{"formula": "W2Ta4HfC7", "sg": "R3m, rhombohedral", "case": "-1.5% (0001) biaxial strain", "xc": "r2SCAN", "strain perpendicular to the (0001) plane [%]": 1.252}
{"formula": "Fe3ZnSi6", "sg": "R-3m", "xc": "PBE", "largest on-site spin moment [μB]": 0.150}
{"formula": "ordered In1.5Ga0.5O3", "sg": "R32, rhombohedral", "case": "R32-ordered, unlike-pair fraction 38%", "xc": "PBEsol+D3(BJ)", "computed band gap E_g [eV]": 1.1}
{"formula": "SnZnO2", "sg": "P4mm, tetragonal", "xc": "PBE+D2", "remark": "doubtful", "average electron effective mass [mₑ]": 0.32}
{"formula": "ordered W0.5Mo0.5O3", "sg": "Amm2, orthorhombic", "case": "+1.5% [010] uniaxial strain", "xc": "PBE0@PBE", "computed band gap E_g [eV]": 3.8}
{"formula": "cubic Ag2O", "sg": "Pn-3m, cubic", "xc": "MACE-MPA-0 (machine-learned potential)", "remark": "without LO-TO splitting", "maximum zone-center phonon frequency (no LO-TO splitting) [cm-1]": 479, "expt.": "highest zone-centre phonon 540 cm⁻¹ (powder, 300 K, far-infrared absorption)"}
{"formula": "ordered Mg0.5Hg0.5S", "sg": "R3m, rhombohedral", "xc": "PET-OMAD-S (machine-learned potential)", "remark": "without LO-TO splitting", "maximum zone-center phonon frequency (no LO-TO splitting) [cm-1]": 327}
{"formula": "ZrSiO4", "sg": "Pnc2", "case": "on the lattice of ZrTiO4", "xc": "PBEsol", "computed band gap E_g [eV]": 3.1, "expt.": "unstrained ZrSiO4 (phase not stated): band gap 6.5 eV (approximate)"}